Formula & Symmetry & System & Method & Remark & Result & experiment \\
\hline
BeCo23O24 & P1 & - & HSE06 & - & formation energy -1.54 eV/atom & - \\
rock-salt TmP & - & (100) surface plane & r2SCAN & - & surface formation energy 0.87 J/m² & - \\
Ba$_2$Ir$_3$O$_8$ & No. 12 & - & r2SCAN & - & bulk modulus 121 GPa & - \\
KMgSb & No. 129 & - & HSE06 & - & calculated band gap 1.87 eV & - \\
KU2S2F4 & I4/mmm & (100) surface & r2SCAN & - & surface formation energy 0.62 J/m² & - \\
Ac4FeAl3O12 & R-3m & - & r2SCAN+U & - & formation energy -3.47 eV/atom & - \\
Na$_8$GaAl$_4$HSi$_6$BO$_{26}$F & No. 1 & - & r2SCAN & - & formation energy -2.70 eV/atom & - \\
CaSc$_4$O$_6$ & No. 63 & neutral O vacancy ($\mathrm{V_{O}}$), in the oxygen-rich limit & r2SCAN & - & energy of formation 6.56 eV & - \\
Sr$_2$CaWO$_6$ & No. 14 & - & r2SCAN+U, scaled to measurement & - & photoluminescence (PL) emission energy of divalent manganese from r2SCAN with a Hubbard U correction 1.83 eV & - \\
Nb$_2$O$_3$ & No. 148 & - & r2SCAN & - & bulk modulus 155 GPa & - \\
GdN & Fm-3m & - & r2SCAN & - & highest magnetic moment on any atom 6.93 μB; μ_0M_s 2.65 T; absolute spin polarisation at the Fermi level 100 %; FM stabilisation energy against the most favourable competing order 10 meV per magnetic atom & saturation moment per atom 3.5 μB; GdN (Fm-3m): ordered moment 7 μB (film, 79.4 nm, for Gd, SQUID saturation magnetisation) \\
K4LiCuAs2 & C2/m & - & r2SCAN & - & formation energy -0.54 eV/atom & - \\
Ga2Nb11O18 & P-1 & - & r2SCAN & - & net magnetic moment μ 0.00 μ_B/atom & - \\
Na$_{14}$LiCuSi$_{16}$O$_{16}$N$_{16}$ & No. 1 & - & r2SCAN & - & bulk modulus 109 GPa & - \\
Zr7SnO16 & P-1 & (1-10) surface & r2SCAN & - & surface formation energy 1.18 J/m² & - \\
Pa$_4$N$_5$Te$_3$ & No. 139 & - & r2SCAN & - & D$_{calc}$ 9.42 g/cm3; energy above the lowest-energy combination of other phases 11 meV per atom; cohesive energy E$_c$ 6.42 eV/atom; DOS at the Fermi level 0.19 per eV per atom & - \\
stannite Cu$_2$HgGeS$_4$ & - & H interstitial ($\mathrm{H_{i}}$) & r2SCAN, against HSE06's band edges & - & H⁺ interstitial formation energy at the top of the valence band (chemical potential from H$_2$ gas) 0.81 eV & - \\
GaAlTe$_3$ & No. 8 & - & a search for surface states (r2SCAN) & may differ on a face or cut of like energy & calculated electronic gap of the surface 0.64 eV & - \\
Y$_3$AlO$_6$ & No. 148 & - & r2SCANh & - & formation energy -3.72 eV/atom & - \\
KCoO & No. 139 & - & r2SCAN & - & shear modulus of elasticity 16 GPa; Young's modulus E 42 GPa & - \\
MoOsB$_2$ & No. 187 & - & r2SCAN & - & V/N 10.8 Å^3/atom & - \\
CuOsO$_4$ & No. 13 & - & r2SCAN & - & elongation of the equilibrium morphology 1.54; flatness of the Wulff polyhedron 1.07; Wulff area fraction of the main facet family 28 %; average surface energy of the equilibrium crystal shape 0.56 J/m²; formation energy of a 5 nm nanoparticle -0.916 eV/atom & - \\
K$_{19}$BaO(CN$_2$)$_8$F$_3$ & No. 8 & - & r2SCAN+rVV10 & - & formation energy -1.00 eV/atom & - \\
Ni$_5$Sb$_4$O$_{15}$ & No. 147 & - & r2SCAN & the magnetic order is undecided & highest magnetic moment on any atom 1.66 μB; μ_0M_s 0.00 T; absolute spin polarisation at the Fermi level 0.00 %; FM stabilisation energy against the most favourable competing order -6 meV per magnetic atom & - \\
Mg$_3$Ni$_3$Al$_2$ & No. 166 & (10-11) surface plane, without spin polarization & r2SCAN & - & surface formation energy 1.52 J/m² & - \\
KYHgTe$_3$ & No. 63 & - & r2SCAN+rVV10 & - & D$_{calc}$ 5.88 g/cm3; energy above the lowest-energy combination of other phases 16 meV per atom; cohesive energy E$_c$ 3.40 eV/atom & - \\
Hf$_2$ZrSi$_2$ & No. 127 & (100) surface plane & r2SCAN & - & WF 3.69 eV & - \\
Tl$_{23}$Cu$_8$MoBr$_{48}$ & No. 2 & - & r2SCAN+U+rVV10 & - & calculated band gap 0.17 eV & - \\
RhZnSb & No. 166 & - & r2SCAN+rVV10 & - & D$_{calc}$ 8.89 g/cm3; cohesive energy E$_c$ 3.83 eV/atom; DOS at the Fermi level 0.384 per eV per atom & - \\
Zr$_8$C$_7$Sb$_2$ & No. 164 & - & r2SCAN & - & formation energy -0.92 eV/atom & - \\
Mg$_{18}$Ni$_8$ZnGaSb$_8$Te$_{12}$ & No. 6 & - & r2SCAN+rVV10 & - & D$_{calc}$ 5.57 g/cm3; energy above the lowest-energy combination of other phases 46 meV per atom; cohesive energy E$_c$ 3.36 eV/atom; DOS at the Fermi level 0.22 per eV per atom & - \\
MgInF$_5$ & No. 15 & - & HSE06 & - & calculated minimum direct band gap 7.07 eV & - \\